{"formula": "Pb2SSe", "sg": "Pmm2", "case": "-0.5% uniaxial strain along [010]", "xc": "DFT (PBE)", "average volume per atom [Å³/atom]": 28.7}
{"formula": "tetragonal CrTiN₂", "sg": "P4/mmm", "case": "lattice fixed to that of CrZrN₂", "xc": "DFT (PBE)", "magnetization M [μ_B/atom]": 0.69}
{"formula": "ZrSSe", "sg": "P3m1", "xc": "PBE+D3(BJ)", "Voigt–Reuss–Hill shear modulus [GPa]": 26.88, "Young's modulus (Voigt–Reuss–Hill average) [GPa]": 65.24, "second-order elastic constant C11 [GPa]": 123.5, "second-order elastic constant C12 [GPa]": 25.27, "second-order elastic constant C13 [GPa]": 9.47}
{"formula": "BiCl₃", "case": "nanosheet, lattice fixed to that of YCl₃", "xc": "DFT (PBE)", "electron band mass [m₀]": 0.72}
{"formula": "trigonal ZrSnS₂Se₂", "sg": "P3m1", "case": "uniaxial strain ε = -2% along [11̄00]", "xc": "PET-MAD-S 1.6+D3(BJ) (machine-learned potential)", "average volume per atom [Å³/atom]": 24.1}
{"formula": "Li2Cu2NCl", "sg": "Immm", "case": "+1.5% biaxial strain in the (010) plane, other dimensions held", "xc": "DFT (PBEsol)", "remark": "doubtful", "direction-averaged hole mass m_h (harmonic mean) [m₀]": 1.408}
{"formula": "rhombohedral ordered Al₁.₅Ga₀.₅O₃", "sg": "R3̄", "case": "-2% biaxial strain parallel to (0001)", "xc": "DFT (PBEsol)", "average volume per atom [Å³/atom]": 8.6}
{"formula": "orthorhombic MoCo₂B₄", "sg": "Immm", "xc": "DFT (PBEsol)", "a-axis lattice constant [Å]": 3.007, "cell parameter along the b axis [Å]": 3.034, "unit-cell edge length c [Å]": 12.37, "ρ_calc [g cm⁻³]": 7.568, "mean nearest-neighbour distance [Å]": 1.926, "minimum distance from B to its nearest neighbors [Å]": 1.783, "observed": "a = 3.018, b = 3.079, c = 12.57 Å (diffraction, on the paper's own axes)"}
{"formula": "Mn6AgZnN2", "sg": "P4/mmm", "case": "+1% uniaxial strain along [110]", "xc": "DFT-LDA", "a-axis lattice constant [Å]": 3.733, "unit-cell edge length c [Å]": 7.538, "ρ_calc [g cm⁻³]": 8.393, "mean nearest-neighbour distance [Å]": 2.017, "minimum distance from Mn to its nearest neighbors [Å]": 1.868, "maximum first-shell bond length around manganese [Å]": 1.901}
{"formula": "tetragonal La₂CoO₄", "sg": "I4/mmm", "case": "uniaxial strain ε = +2% along [100]", "xc": "PW91", "magnetization M [μ_B/atom]": 0.30}
{"formula": "Cd2Zn2S3Se", "sg": "P3m1", "case": "+1.5% biaxial strain in the (0001) plane", "xc": "Stillinger-Weber (force field)", "average volume per atom [Å³/atom]": 23.6}
{"formula": "orthorhombic ordered SrZr₀.₅Ti₀.₅O₃", "sg": "Amm2", "case": "under an applied pressure of 6 GPa", "xc": "DFT (PBEsol)", "remark": "doubtful", "electron band mass [m₀]": 1.69}